First-principles data

- cubic RbW2O6 [Fd-3m, cubic]: PBEsol atomic volume 15.2 Å^3/atom
- defect chalcopyrite ZnGa2S4: r2SCAN atomic volume 21.0 Å^3/atom
- orthorhombic Hg2TeO5 [Pna2_1, orthorhombic]: r2SCAN atomic volume 13.7 Å^3/atom; vs expt.: volume 13.42 Å³/atom (diffraction)
- cubic Li2O [Fm-3m, cubic]: r2SCAN0 atomic volume 7.8 Å^3/atom; vs expt.: volume 8.23 Å³/atom (diffraction)
- orthorhombic ZnSiN2: r2SCAN+D4 atomic volume 10.2 Å^3/atom
- hexagonal Sc3Bi2Te [P6_3/mmc, hexagonal]: r2SCAN+rVV10 atomic volume 26.3 Å^3/atom
- spiroffite-type Co2Te3O8: r2SCAN+U+rVV10 atomic volume 14.4 Å^3/atom
- Cu6Ag [Immm]: r2SCAN atomic volume 12.3 Å^3/atom
- Hf3Al [P63/mmc]: r2SCAN atomic volume 20.3 Å^3/atom
- C40 TaGe2: r2SCAN+rVV10 atomic volume 15.9 Å^3/atom; vs expt.: volume 15.79 Å³/atom (diffraction)
- monoclinic ordered AgTe0.5S1.5 [Cc, monoclinic]: rev-vdW-DF2 atomic volume 22.3 Å^3/atom; vs expt.: volume 22.90 Å³/atom (diffraction)
- monoclinic Sc5TaC4 [C2/m, monoclinic]: r2SCAN atomic volume 14.8 Å^3/atom
- orthorhombic CaIrB [Cmce, orthorhombic]: r2SCAN atomic volume 18.0 Å^3/atom
- trigonal Bi4GeTe7 [P-3m1, trigonal]: HSE06+D3 atomic volume 31.2 Å^3/atom
- cubic ordered In0.125Ga0.875As [F-43m, cubic]: r2SCAN+rVV10 atomic volume 23.2 Å^3/atom
- orthorhombic Th5As4Se [Immm, orthorhombic]: r2SCAN atomic volume 27.0 Å^3/atom
- Na2CdSnS4 [I-4]: r2SCAN atomic volume 26.7 Å^3/atom
- tetragonal Sr2OTe [P4/nmm, tetragonal]: HSEsol atomic volume 26.3 Å^3/atom
- langasite-type Ca3Ga3TaSi2O14: HSE06 atomic volume 12.4 Å^3/atom; vs expt.: volume 12.35 Å³/atom (diffraction)
- brownmillerite Sr2In2O5 [Ima2, orthorhombic]: r2SCAN atomic volume 15.6 Å^3/atom; vs expt.: volume 15.46 Å³/atom (diffraction)
- SiS2 [P21/c]: r2SCAN+rVV10 atomic volume 22.8 Å^3/atom; vs expt.: SiS2 (I-42d): volume 21.34 Å³/atom (diffraction)
- monoclinic Ga2As2Te5 [C2/m, monoclinic]: r2SCAN+rVV10 atomic volume 28.3 Å^3/atom
- tetragonal CaNiSn3 [I4mm, tetragonal]: r2SCAN atomic volume 23.8 Å^3/atom
- La2Pt8As [Amm2]: r2SCAN atomic volume 19.0 Å^3/atom
- orthorhombic Gd3AlS6 [Cmc2_1, orthorhombic]: r2SCAN atomic volume 23.4 Å^3/atom
- RbNaTa2O6 [P4/mmm]: r2SCAN+rVV10 atomic volume 12.6 Å^3/atom
- orthorhombic NbFe2B4 [Immm, orthorhombic]: r2SCAN atomic volume 8.7 Å^3/atom
- AlGeTe3 [P-31m]: HSE06+D3 atomic volume 27.7 Å^3/atom
- hexagonal Y2ReAl3 [P6_3/mmc, hexagonal]: r2SCAN atomic volume 19.5 Å^3/atom
- BaZrO3 [I4/mcm]: r2SCAN atomic volume 14.9 Å^3/atom; vs expt.: BaZrO3 (Pm-3m): volume 14.73 Å³/atom (diffraction)
- Sc2Ti2O7 [Fd-3m]: HSE06 atomic volume 10.6 Å^3/atom
- orthorhombic MgZn2Se3 [Cmc2_1, orthorhombic]: HSE06 atomic volume 24.2 Å^3/atom